{"formula": "Hg3SSe2", "sg": "P3m1", "case": "-1% uniaxial strain along [0001]", "xc": "r²SCAN", "a [Å]": 4.331, "lattice parameter c [Å]": 21.00, "theoretical density [g/cm³]": 7.711, "average distance from each atom to its closest neighbor [Å]": 2.630, "shortest Se–X distance (X in the first shell) [Å]": 2.660, "maximum distance from Se to its first-shell neighbors [Å]": 2.696}
{"formula": "monoclinic S2Se2SiSn", "sg": "C2/m", "xc": "r2SCAN+D3(BJ)", "a [Å]": 13.60, "cell parameter along the b axis [Å]": 3.539, "lattice parameter c [Å]": 6.218, "theoretical density [g/cm³]": 4.506, "average distance from each atom to its closest neighbor [Å]": 2.448, "β (conventional cell) [degrees]": 114.7}
{"formula": "tetragonal Co6FeGa4Mn", "sg": "I4/mmm", "xc": "GGA-PBEsol", "a [Å]": 4.029, "lattice parameter c [Å]": 16.79, "theoretical density [g/cm³]": 9.060, "average distance from each atom to its closest neighbor [Å]": 2.445}
{"formula": "monoclinic C2H2N6O4", "sg": "P21/c", "case": "external pressure of 3 GPa", "xc": "r2SCAN+D3(BJ)", "a [Å]": 8.459, "cell parameter along the b axis [Å]": 7.503, "lattice parameter c [Å]": 9.452, "theoretical density [g/cm³]": 2.160, "average distance from each atom to its closest neighbor [Å]": 1.219, "shortest C–X distance (X in the first shell) [Å]": 1.084, "experimental value": "C2H2N6O4 (P21/c): a = 9.213, b = 7.761, c = 10.18 Å (single crystal, 293 K, single-crystal X-ray diffraction, on the paper's own axes)"}
{"formula": "NiSb4Te7", "sg": "P-3m1", "case": "at 4 GPa", "xc": "r2SCAN+rVV10", "a [Å]": 4.076, "lattice parameter c [Å]": 22.83, "theoretical density [g/cm³]": 7.275, "average distance from each atom to its closest neighbor [Å]": 2.896, "shortest Te–X distance (X in the first shell) [Å]": 2.680, "maximum distance from Te to its first-shell neighbors [Å]": 3.092}
{"formula": "rhombohedral MgPb3S2Se2", "sg": "R3m", "xc": "r²SCAN", "a [Å]": 4.149, "lattice parameter c [Å]": 41.45, "theoretical density [g/cm³]": 6.997, "average distance from each atom to its closest neighbor [Å]": 2.904}
{"formula": "monoclinic HfO8Sn3", "sg": "P2", "xc": "r²SCAN", "a [Å]": 4.794, "cell parameter along the b axis [Å]": 5.736, "lattice parameter c [Å]": 5.230, "theoretical density [g/cm³]": 7.651, "average distance from each atom to its closest neighbor [Å]": 2.035, "β (conventional cell) [degrees]": 90.64}
{"formula": "tetragonal CuGa2V", "sg": "P4/mmm", "xc": "GGA-PBEsol", "a [Å]": 3.832, "lattice parameter c [Å]": 3.592, "theoretical density [g/cm³]": 7.994, "average distance from each atom to its closest neighbor [Å]": 2.626}
{"formula": "monoclinic ordered Mo0.25W0.75Rh2", "sg": "Cm", "case": "chemically ordered, Cm", "xc": "r²SCAN", "a [Å]": 5.505, "cell parameter along the b axis [Å]": 8.748, "lattice parameter c [Å]": 7.228, "theoretical density [g/cm³]": 14.29, "average distance from each atom to its closest neighbor [Å]": 2.693}
{"formula": "rhombohedral I5In4Na", "sg": "R-3m", "xc": "HSE", "a [Å]": 4.872, "lattice parameter c [Å]": 60.88, "theoretical density [g/cm³]": 4.445, "average distance from each atom to its closest neighbor [Å]": 3.447, "shortest Na–X distance (X in the first shell) [Å]": 3.318, "maximum distance from Na to its first-shell neighbors [Å]": 3.318}
{"formula": "rhombohedral Ga5N4Sb", "sg": "R3m", "xc": "r2SCAN+rVV10", "a [Å]": 3.170, "lattice parameter c [Å]": 49.83, "theoretical density [g/cm³]": 6.048, "average distance from each atom to its closest neighbor [Å]": 2.024, "shortest Sb–X distance (X in the first shell) [Å]": 2.698, "maximum distance from Sb to its first-shell neighbors [Å]": 2.698}
{"formula": "orthorhombic Co5Nb", "sg": "Cmmm", "case": "antiferromagnetic order between adjacent (100) planes", "xc": "GGA-PBEsol", "a [Å]": 3.531, "cell parameter along the b axis [Å]": 10.58, "lattice parameter c [Å]": 3.535, "theoretical density [g/cm³]": 9.748, "average distance from each atom to its closest neighbor [Å]": 2.428}
{"formula": "Pb5SnSe3S3", "sg": "P4/mmm", "xc": "GGA-PBEsol", "a [Å]": 4.226, "lattice parameter c [Å]": 17.96, "theoretical density [g/cm³]": 7.705, "average distance from each atom to its closest neighbor [Å]": 2.968}
{"formula": "rhombohedral Cr2NiO6Sn", "sg": "R3", "xc": "r²SCAN", "a [Å]": 5.113, "lattice parameter c [Å]": 13.76, "theoretical density [g/cm³]": 6.036, "average distance from each atom to its closest neighbor [Å]": 1.987, "shortest Sn–X distance (X in the first shell) [Å]": 2.027, "maximum distance from Sn to its first-shell neighbors [Å]": 2.136}
{"formula": "tetragonal ordered NbW0.2Mo0.8", "sg": "P4/mmm", "xc": "GGA-PBEsol", "a [Å]": 3.197, "lattice parameter c [Å]": 15.99, "theoretical density [g/cm³]": 10.49, "average distance from each atom to its closest neighbor [Å]": 2.767}
{"formula": "trigonal Au4In3Sb3", "sg": "P3m1", "case": "under biaxial strain of +1% in the (0001) plane", "xc": "r²SCAN", "a [Å]": 4.631, "lattice parameter c [Å]": 13.15, "theoretical density [g/cm³]": 10.18, "average distance from each atom to its closest neighbor [Å]": 2.832, "shortest Au–X distance (X in the first shell) [Å]": 2.780, "maximum distance from Au to its first-shell neighbors [Å]": 3.184}
{"formula": "Ti3GaN2", "sg": "P63/mmc", "case": "at 7.5 GPa", "xc": "r²SCAN", "a [Å]": 2.961, "lattice parameter c [Å]": 17.92, "theoretical density [g/cm³]": 5.889, "average distance from each atom to its closest neighbor [Å]": 2.171, "shortest Ga–X distance (X in the first shell) [Å]": 2.721, "maximum distance from Ga to its first-shell neighbors [Å]": 2.961}
{"formula": "alpha′-Ga2S3", "sg": "Cc", "xc": "HSE", "a [Å]": 11.32, "cell parameter along the b axis [Å]": 6.484, "lattice parameter c [Å]": 7.063, "theoretical density [g/cm³]": 3.529, "average distance from each atom to its closest neighbor [Å]": 2.246, "β (conventional cell) [degrees]": 121.2, "experimental value": "a = 11.127, b = 6.412, c = 7.038 Å (monoclinic alpha'-Ga2S3, 300 K, powder XRD, on the paper's own axes), density = 3.7 g/cm³"}
{"formula": "monoclinic S4SeTi", "sg": "P2/m", "xc": "HSE06+D3", "a [Å]": 5.827, "cell parameter along the b axis [Å]": 3.447, "lattice parameter c [Å]": 6.082, "theoretical density [g/cm³]": 3.467, "average distance from each atom to its closest neighbor [Å]": 2.421, "β (conventional cell) [degrees]": 90.64}
{"formula": "rhombohedral Al2Co2Ti", "sg": "R3m", "case": "uniaxial strain ε = -1% along [0001]", "xc": "GGA-PBEsol", "a [Å]": 2.751, "lattice parameter c [Å]": 29.68, "theoretical density [g/cm³]": 5.628, "average distance from each atom to its closest neighbor [Å]": 2.452, "shortest Co–X distance (X in the first shell) [Å]": 2.446, "maximum distance from Co to its first-shell neighbors [Å]": 2.751}
{"formula": "tetragonal CuFe2Ru9", "sg": "P4/mmm", "case": "under biaxial strain of -0.75% in the (001) plane", "xc": "GGA-PBEsol", "a [Å]": 3.677, "lattice parameter c [Å]": 11.23, "theoretical density [g/cm³]": 11.87, "average distance from each atom to its closest neighbor [Å]": 2.579, "shortest Ru–X distance (X in the first shell) [Å]": 2.559, "maximum distance from Ru to its first-shell neighbors [Å]": 2.667}
{"formula": "tetragonal Al5Rh4Ti", "sg": "P4/mmm", "case": "under biaxial strain of -1.5% in the (001) plane", "xc": "r²SCAN", "a [Å]": 2.911, "lattice parameter c [Å]": 16.11, "theoretical density [g/cm³]": 7.231, "average distance from each atom to its closest neighbor [Å]": 2.585, "shortest Al–X distance (X in the first shell) [Å]": 2.550, "maximum distance from Al to its first-shell neighbors [Å]": 3.053}
{"formula": "trigonal Al3Ba2GaO8", "sg": "P3", "xc": "HSE", "a [Å]": 5.237, "lattice parameter c [Å]": 8.945, "theoretical density [g/cm³]": 4.324, "average distance from each atom to its closest neighbor [Å]": 1.912}
{"formula": "Ca3N2", "sg": "C2/m", "xc": "r²SCAN", "a [Å]": 14.91, "cell parameter along the b axis [Å]": 3.787, "lattice parameter c [Å]": 9.321, "theoretical density [g/cm³]": 2.853, "average distance from each atom to its closest neighbor [Å]": 2.388, "β (conventional cell) [degrees]": 100.5, "experimental value": "Ca3N2 (Ia-3): density = 2.56 g/cm³ (X-ray density)"}
{"formula": "rhombohedral Ge5Si2", "sg": "R3m", "case": "external pressure of 4.5 GPa", "xc": "r²SCAN", "a [Å]": 3.894, "lattice parameter c [Å]": 66.72, "theoretical density [g/cm³]": 4.767, "average distance from each atom to its closest neighbor [Å]": 2.372, "shortest Ge–X distance (X in the first shell) [Å]": 2.357, "maximum distance from Ge to its first-shell neighbors [Å]": 2.416}
{"formula": "mitrofanovite Pt3Te4", "sg": "R-3m", "xc": "r2SCAN+rVV10", "a [Å]": 3.997, "lattice parameter c [Å]": 35.96, "theoretical density [g/cm³]": 10.97, "average distance from each atom to its closest neighbor [Å]": 2.643, "experimental value": "a = 3.99, c = 35.4 Å (trigonal layered mitrofanovite, single crystal, hexagonal setting, synchrotron X-ray diffraction)"}
{"formula": "fluorite-type Al2Pt", "xc": "r²SCAN", "a [Å]": 5.901, "theoretical density [g/cm³]": 8.050, "average distance from each atom to its closest neighbor [Å]": 2.555, "experimental value": "a = 5.922 Å (cubic), density = 7.963 g/cm³ (X-ray)"}
{"formula": "Cd3ZnS2Se2", "sg": "R-3m", "xc": "GGA-PBEsol", "a [Å]": 3.832, "lattice parameter c [Å]": 37.87, "theoretical density [g/cm³]": 6.462, "average distance from each atom to its closest neighbor [Å]": 2.685}
{"formula": "orthorhombic Ag2HgS4Si", "sg": "Pmn21", "case": "under biaxial strain of -1.5% in the (001) plane", "xc": "HSE", "a [Å]": 7.585, "cell parameter along the b axis [Å]": 6.967, "lattice parameter c [Å]": 6.708, "theoretical density [g/cm³]": 5.366, "average distance from each atom to its closest neighbor [Å]": 2.275, "shortest Si–X distance (X in the first shell) [Å]": 2.119}
{"formula": "rhombohedral NbPtSe6Sn", "sg": "R3", "case": "external pressure of 1 GPa", "xc": "r2SCAN+D3(BJ)", "a [Å]": 6.519, "lattice parameter c [Å]": 17.27, "theoretical density [g/cm³]": 6.902, "average distance from each atom to its closest neighbor [Å]": 2.534, "average distance from the Nb site to its 6 nearest neighbors [Å]": 2.603}
{"formula": "orthorhombic BiGa2Sr2", "sg": "Cmmm", "case": "under biaxial strain of +1% in the (001) plane", "xc": "r²SCAN", "a [Å]": 4.354, "cell parameter along the b axis [Å]": 15.07, "lattice parameter c [Å]": 4.543, "theoretical density [g/cm³]": 5.835, "average distance from each atom to its closest neighbor [Å]": 2.987, "shortest Bi–X distance (X in the first shell) [Å]": 3.164}
{"formula": "monoclinic C2H8N2", "sg": "P21/c", "xc": "HSE06+D3", "a [Å]": 5.000, "cell parameter along the b axis [Å]": 5.109, "lattice parameter c [Å]": 7.079, "theoretical density [g/cm³]": 1.183, "average distance from each atom to its closest neighbor [Å]": 1.056, "β (conventional cell) [degrees]": 111.0, "experimental value": "a = 5.102, b = 7.197, c = 5.535 Å (274 K, X-ray diffraction, on the paper's own axes)"}